Simulation summary

We ran DFT (r2SCAN) on hafnon (HfSiO4) and found that its lattice contribution to the thermal conductivity along a at 300 K (Boltzmann transport, r2SCAN functional) is 19.34 W/(m K), its BTE-calculated b-direction phonon thermal conductivity κ_ph at 300 K in r2SCAN is 19.34 W/(m K), its lattice thermal conductivity κ_L in the c direction at 300 K from the phonon BTE with the r2SCAN functional is 22.25 W/(m K), its r2SCAN BTE mean free path Λ_50 at 50% thermal conductivity accumulation at 300 K is 88.9 nm, its direction-averaged phonon thermal conductivity of the isotopically pure crystal at 300 K from the Boltzmann transport equation with r2SCAN is 20.45 W/(m K) and its four-phonon scattering rate of heat-carrying phonons normalized to their total rate at 300 K (Boltzmann equation, r2SCAN functional) is 3.0 %. Experiment gives it a thermal conductivity of 13.3 W/(m K) (polycrystal, 97.6% dense, 303 K, laser flash and hot disk).
We ran DFT (r2SCAN) on the (001) face of cotunnite HfO2 and found that its surface energy σ is 1.18 J/m2.
We ran DFT (r2SCAN) on the (01-18) face of MoNb4Ti2Hf (R-3m, no. 166) and found that its vacuum work function is 4.49 eV.
We ran DFT (r2SCAN) on HfTiO4 (P-1) and found that its incompressibility is 183 GPa. When HfTiO4 (columbite-type (alpha-PbO2), disordered cations, Pbcn) is measured, the bulk modulus is 147 GPa (ceramic, 300 K, high-pressure x-ray diffraction).
We ran r²SCAN+rVV10 on AlGa2SrLiN4 (P42/m, no. 84) and found that its formation energy from the elements is -0.97 eV per atom.
We ran G0W0 with the Bethe-Salpeter equation (from r²SCAN) on Ga2LiCsS2Cl4 (P1, no. 1) and found that its G0W0-BSE energy of the first direct exciton is 4.85 eV and its computed electron–hole binding energy counted in the optical gap E_opt is 1.17 eV.
We ran DFT (PBEsol) on TiHfZn2N4 (Pc, no. 7) and found that its mass density is 7.66 g cm⁻³ and its energy relative to competing phases is 30 meV per atom.
When V2F5 (C2/c, no. 15) is calculated with DFT (r2SCAN), the computed band-gap energy is 0.24 eV.
We ran DFT (r2SCAN) on InAgSr2P2H2 (P21/m, no. 11) and found that its magnetic moment per atom is 0.00 μ_B/atom.
When 1T-PtS2 (P-3m1, no. 164) (carriers: electrons) is calculated with a thermal average over PBEsol's bands (fitted to HSE06's, with spin-orbit coupling), the m*_cond (electrons, HSE06 bands) is 0.380 m₀.
We ran r²SCAN, with independent particles on Al2Ga3Ni8Mn2Si (R-3m, no. 166) and found that its k_film(193 nm) is 2.13, its thin-film refractive index (n) at λ = 193 nm is 2.10 and its thickness giving an optical density (OD) of 3 at a wavelength of 193 nm is 49 nm.
When Mo19Si5 (Pmmm, no. 47) is calculated with DFT (r2SCAN), the formation energy from the elements is -0.23 eV per atom.